Task: estimate the r2SCAN+U+rVV10 result for sodium manganese dioxide (Cmcm).
Answer: formation energy -2.03 eV per atom

Task: estimate the r2SCAN+rVV10 result for CuMn2RbAs2 (P4/nmm).
Answer: largest atomic moment 3.98 μB, magnetisation 0.00 T and lead of parallel spins over the best other order -380 meV per magnetic atom

Task: estimate the r2SCAN result for Mn2NaO4 (P4122).
Answer: largest atomic moment 3.21 μB, magnetisation 0.00 T and lead of parallel spins over the best other order -52.7 meV per magnetic atom

Task: estimate the PBE result for PbGeTeS (P21/m).
Answer: net magnetic moment 0.00 μB per atom

Task: estimate the r2SCAN+U result for FeMnMgF6 (P-421m).
Answer: density 3.81 g/cm³ and energy above competing phases 8 meV/atom

Q: What does r2SCAN give for YEuLiF6 (P312)?
A: The density is 4.36 g/cm³, the energy above competing phases is 116 meV/atom and the cohesive energy is 5.41 eV/atom.

Task: estimate the r2SCAN result for chromium monogermanide (Pnma) (without spin polarization).
Answer: formation energy 0.27 eV per atom

Q: What does r2SCAN+U give for TiFeCsO4 (R-3m)?
A: The formation energy is -2.41 eV per atom.

Q: What does r2SCAN+rVV10 give for KOH·5H2O (Cmm2)?
A: The formation energy is -1.14 eV per atom.

Task: estimate the r2SCAN result for LaRh4Be4 (P42/n).
Answer: net magnetic moment 0.00 μB per atom

Task: estimate the r2SCAN+U result for Mn6Ni3CdF20 (P2).
Answer: density 4.43 g/cm³

Q: What does r2SCAN give for SrMnCoGe2 (P4/nmm)?
A: The volume is 18.9 Å³ per atom.

Task: estimate the PBE result for In4Sr (C2/m).
Answer: volume 29.4 Å³ per atom

Q: What does HSE06+D3 give for CuLiO2 (R-3m)?
A: The computed band gap is 2.55 eV.

Task: estimate the r2SCAN result for NiAs-type VTe (P63/mmc).
Answer: volume 22.9 Å³ per atom
Measurements on VTe (P63/mmc) find a volume of 20.61 Å³/atom (diffraction).

Task: estimate the r2SCAN result for MnLi2N2 (I-42d).
Answer: computed band gap 0.00 eV

Q: What does r2SCAN give for BiTl2Te (I4/mcm)?
A: The formation energy is -0.17 eV per atom.

Q: What does r2SCAN give for U2PaB3N3 (Cmcm)?
A: The largest atomic moment is 1.56 μB, the magnetisation is 0.00 T, the size of the spin polarisation at Fermi level is 0.0 % and the lead of parallel spins over the best other order is -35 meV per magnetic atom.

Task: estimate the r2SCAN result for FeCo3 (Immm).
Answer: density 8.64 g/cm³, energy above competing phases 12 meV/atom, cohesive energy 4.81 eV/atom and states at Fermi level 0.74 per eV per atom

Q: What does r2SCAN give for BeScSi (P-6m2)?
A: The net magnetic moment is 0.00 μB per atom.

Task: estimate the PET-MAD, quasi-harmonic to first order (on a structure that the potential relaxed and DFT didn't) result for CuLaO2 (R-3m).
Answer: mean linear thermal expansion at 300 K by a learned potential 4.0 10⁻⁶/K, mean linear thermal expansion from 300 to 1000 K by a learned potential 5.0 10⁻⁶/K, mean Grüneisen parameter at 300 K by a learned potential 0.63, thermal expansion along a at 300 K by a learned potential 5.7 10⁻⁶/K, thermal expansion along b at 300 K by a learned potential 5.7 10⁻⁶/K and thermal expansion along c at 300 K by a learned potential 0.6 10⁻⁶/K

Q: What does PBE give for Rb4GeSe4 (P42/nmc)?
A: The volume is 38.0 Å³ per atom.

Task: estimate the r2SCAN result for AlKH3 (R-3m).
Answer: density 1.14 g/cm³, energy above competing phases 73 meV/atom and cohesive energy 2.50 eV/atom

Task: estimate the r2SCAN+U+rVV10 result for GaMnBi2O6 (P1).
Answer: largest atomic moment 3.32 μB, magnetisation 0.38 T and lead of parallel spins over the best other order 3 meV per magnetic atom